Computed values

MACE-MPA-0 (machine-learned potential) gives Cs4Cu4Te3Se (Cm) a formation energy of -0.64 eV per atom. r2SCAN+D3(BJ)-ATM gives CdBi2HfO6 (R3) (on the lattice of MgBi2HfO6) a lowest optical phonon at the zone centre (negative if imaginary) of 98.02 cm⁻¹, a mean electronic relative permittivity of 5.598, a long-wavelength refractive index (mean over directions) of 2.366 and a birefringence (extraordinary less ordinary index) of -0.088. HSE06 gives WRu2Ni (P4/mmm, #123) (remark: without LO-TO splitting) a highest zone-center phonon of 256 cm⁻¹. MACE-MPA-0+D3(BJ) (machine-learned potential) predicts that BiSBr (P21/m, #11) (biaxially strained by +1.6% in the (100) plane) has a volume of 30.8 Å³ per atom. As measured, unstrained BiSBr (Pnma) has a volume of 26.00 Å³/atom (diffraction).